Computed values

formula  symmetry  case  expt.  theory  remark  result
Ta₃CN₂  P-3m1, trigonal  -  -  MACE-MPA-0 (machine-learned potential)  -  volume per atom 11.0 Å³/atom
RuPt  R-3m  +0.5% biaxial strain in the (0001) plane  -  r2SCAN meta-GGA  -  lowest optical phonon frequency at Γ (imaginary shown as negative) 117.5 1/cm
KLi₂AsO₄  I-42m, tetragonal  -  -  DFT (PBEsol)  -  ρ 3.224 g/cm^3; avg. NN distance rNN 1.908 Å; a-axis length 5.292 Å; lattice constant c 7.058 Å; average Li-site bond length (4 nearest neighbors) 2.078 Å
PdNiSi₂  Pmn2₁, orthorhombic  -  -  PET-MAD-S 1.6 (machine-learned potential)  -  volume per atom 13.4 Å³/atom
CdCu4S5  R3m  -  -  DFT (PBEsol)  -  E_form -0.25 eV per atom
MoV₄C₅  R-3m, rhombohedral  at p = 8 GPa  -  DFT-LDA  -  density of states N(E) averaged over approximately EF ± 0.2 eV 0.556 states/eV per atom
beta-quartz germania  P6₂22, hexagonal  at p = 3 GPa  GeO2 (P42/mnm) at ambient pressure: volume = 9.21 Å³/atom (diffraction)  DFT (PBE)  -  volume per atom 16.3 Å³/atom
Mn₆AuAlC₂  P4/mmm, tetragonal  -  -  DFT (PBE)  -  DOS at the Fermi level 0.655 states/eV per atom; spin polarisation of the electronic states near the Fermi level -8.40 %; maximum local spin moment 2.806 Bohr magnetons
LaSbAl₂O₆  I-42m, tetragonal  -  -  SevenNet-l3i5 (machine-learned potential)  -  volume per atom 10.9 Å³/atom
beta-lutetium pyrosilicate  -  +2% equibiaxial strain in (010)  unstrained Lu2Si2O7 (C2/m): optical gap = 7.15 eV (10 K, exciton peak in synchrotron VUV luminescence excitation)  DFT (PBEsol)  -  computed bandgap energy 4.51 eV
cubic lanthanum orthoferrite  Pm-3m, cubic  -  LaFeO3 (Pnma): volume = 12.10 Å³/atom (50 K, diffraction)  DFT (PBEsol)  doubtful  volume per atom 11.0 Å³/atom
SnCaHf2O6  Amm2  -  -  SevenNet-l3i5 (machine-learned potential)  -  volume per atom 14.3 Å³/atom
Au₃Sb  P-6m2, hexagonal  -  -  DFT (PBEsol)  -  E_form 0.15 eV per atom
BaSrHfTiO6  F-43m  -  -  DFT (PBEsol)  -  volume per atom 13.1 Å³/atom
Pb2Se2VO8Cl  P21  -  volume = 15.75 Å³/atom (293 K, diffraction)  r2SCAN meta-GGA  -  volume per atom 15.8 Å³/atom
La₂MnFeO₆  Fm-3m, cubic  -  -  DFT (PBE)  -  density of states N(E) averaged over approximately EF ± 0.2 eV 0.255 states/eV per atom; spin polarisation of the electronic states near the Fermi level -99.44 %; maximum local spin moment 3.416 Bohr magnetons